DFT results

| Compound | Space group | Case | expt. | Theory | Atomic volume [Å³ per atom] |
|---|---|---|---|---|---|
| tetragonal Nb3Si2 | P4/mbm | - | - | N12 | 15.8 |
| C4Te6 | P21/c | at 4 GPa | - | PET-OMAD-S+D3(BJ) (machine-learned potential) | 20.4 |
| tetragonal Ba2RuPbS6 | P4/mmm | 1 GPa | - | DFT-r2SCAN | 24.8 |
| 4H-gallium selenide | - | uniaxial strain ε = -1.2% along [1-100] | unstrained GaSe (P63mc): volume = 24.41 Å³/atom (diffraction) | PET-OMAD-S+D3(BJ) (machine-learned potential) | 22.7 |